Calculated properties

cubic perovskite SrZrO₃ (at 5 gigapascals) was studied in r²SCAN+SOC, where its calculated energy gap equals 3.95 eV.
MgCdS2 in R-3m (-0.8% uniaxial strain along [11-20]) was studied in GGA-PBE (remark: without LO-TO splitting), where its highest optical phonon frequency at Γ equals 274 cm^-1.
Within BLYP, Li2TaNbO6 in I4mm (-0.75% biaxial strain in the (001) plane) is found to have a V/N of 13.1 Å3/atom.
RuNi in P3̄m1, #164 was studied in GGA-PBE, where its V/N equals 12.6 Å3/atom.
CoAl₅ in P4/mmm, #123 was studied in GGA-PBE, where its electronic density of states near the Fermi level (within about 0.2 eV) equals 0.435 states/eV per atom, its polarization-averaged intraband plasma energy equals 6.564 eV, its in-plane Drude plasma frequency equals 7.044 eV, its ħω_p,c equals 5.477 eV, its (ρλ)_avg over directions equals 9.341 10⁻¹⁶ Ω m² and its resistivity–mean free path product in the basal plane equals 8.499 10⁻¹⁶ Ω m².
TaWSSe₃ in P3m1, #156 (+2.25% equibiaxial strain in (0001), other strain components zero) was studied in r²SCAN+rVV10, where its electronic density of states near the Fermi level (within about 0.2 eV) equals 0.413 states/eV per atom.
vacancy-ordered double perovskite Cs₂PbCl₆ (uniaxial [111] strain of +1.5%) was studied in PBE+D3(BJ) (remark: doubtful), where its hole eff. mass (directional harmonic avg.) equals 2.145 m_e.
Within GW (G0W0 from PBE), BiScO₃ in P3m1, #156 is found to have a calculated energy gap of 1.92 eV.
Within GGA-PBE, In in I4/mmm (at 8 GPa) is found to have an electronic density of states near the Fermi level (within about 0.2 eV) of 0.413 states/eV per atom, a mean carrier speed at the Fermi energy of 15.98 10⁵ m/s, a polarization-averaged intraband plasma energy of 11.33 eV, an in-plane Drude plasma frequency of 11.12 eV, a ħω_p,c of 11.74 eV and a (ρλ)_avg over directions of 6.529 10⁻¹⁶ Ω m². In experiments on In (I4/mmm) at ambient pressure, the plasma energy is 10.9 eV (unrestricted Drude plus two-Lorentz fit).
CuInO₂ in P4mm, #99 (at 12 gigapascals) was studied in PET-OMat-S (machine-learned potential), where its V/N equals 11.2 Å3/atom. Experimentally, CuInO2 (R-3m) at ambient pressure has a volume of 13.60 Å³/atom (diffraction).
LaSiGeTaO₈ in I4̄m2, #119 was studied in r²SCAN (remark: doubtful), where its hole eff. mass (directional harmonic avg.) equals 1.044 m_e.
ordered KTa₀.₅Nb₀.₅O₃ in Amm2, #38 was studied in SevenNet-0 (machine-learned potential), where its formation energy from the elements equals -2.43 eV/atom.